The (101) facet of Pd<sub>4</sub>Pt<sub>8</sub>Th [I4/mmm] was studied in r2SCAN, where its surface energy equals 1.20 J/m². LiS<sub>8</sub>TaW<sub>3</sub> [P6<sub>3</sub>/mmc] was studied in r2SCAN, where its formation energy equals -1.08 eV per atom. The (100) facet of O<sub>5</sub>TaV [Pnma] (slab: large) was studied in the study of adsorption in HSE06+D4 (starting from r²SCAN+rVV10's structures), where its adsorption energy of H by HSE06+D4 equals -0.50 eV. Co<sub>4</sub>(H<sub>2</sub>PO<sub>3</sub>)(H<sub>3</sub>PO<sub>2</sub>)(H<sub>2</sub>PO<sub>2</sub>)<sub>2</sub>Cl<sub>5</sub>·3H<sub>2</sub>O [P1] was studied in r²SCAN+U+rVV10, where its largest atomic moment equals 2.62 μB, its magnetisation equals 0.00 T and its lead of parallel spins over the best other order equals -4 meV per magnetic atom. Within r²SCAN with spin-orbit coupling, ΔSCF scaled to measurement, O<sub>6</sub>Sc<sub>3</sub>Y [Ia-3] is found to have an energy of Bi³⁺'s A band in absorption of 3.24 eV. The (100) facet of BeSiTi [Pnma] was studied in r2SCAN, where its work function equals 3.98 eV. Within r2SCAN, the (11-21) facet of B<sub>5</sub>BeTa<sub>3</sub> [P-62m] is found to have a surface energy of 2.25 J/m². Bi<sub>7</sub>O<sub>9</sub>Rb<sub>3</sub>Se<sub>3</sub> [P6<sub>3</sub>] was studied in r2SCAN, where its bulk modulus equals 20 GPa. Within r²SCAN+rVV10, ISbZn<sub>2</sub> [I-42d] is found to have a shear modulus of 15 GPa and a Young's modulus of 40 GPa. Within r2SCAN, the (001) facet of AlCu<sub>2</sub>Ni [Pmma] is found to have an adsorption energy of H by r2SCAN of -0.36 eV, an adsorption energy of CH3 by r2SCAN of 0.73 eV and an adsorption energy of H less that of CH3 by r2SCAN of -1.09 eV. Within r²SCAN+rVV10, Cu2Nb2Se3S [P21/c] is found to have an energy of the cheapest swap of two unlike atoms of 4.53 eV. Within r²SCAN+rVV10, Ag<sub>2</sub>BeSnTe<sub>4</sub> [I-42m] is found to have a volume of 29.9 Å³ per atom. Within r2SCAN, BiTe [C2/m] is found to have a volume of 36.2 Å³ per atom. When BiTe (P-3m1) is measured, the volume is 33.94 Å³/atom (diffraction). Within r2SCAN, Cu3SnS4 [I-42m] is found to have a density of 4.73 g/cm³, an energy above competing phases of -18 meV/atom, a cohesive energy of 3.78 eV/atom and a states at Fermi level of 0.48 per eV per atom. Measurements on Cu3SnS4 (I-42m) find a density of 4.645 g/cm³ (tetragonal, calculated from X-ray cell). The (201) facet of LaMn<sub>2</sub>Ni<sub>3</sub> [Cmmm] was studied in r2SCAN, where its surface energy equals 1.51 J/m². Within r2SCAN, Ce2HfN3 [P-3m1] is found to have a formation energy of -1.79 eV per atom.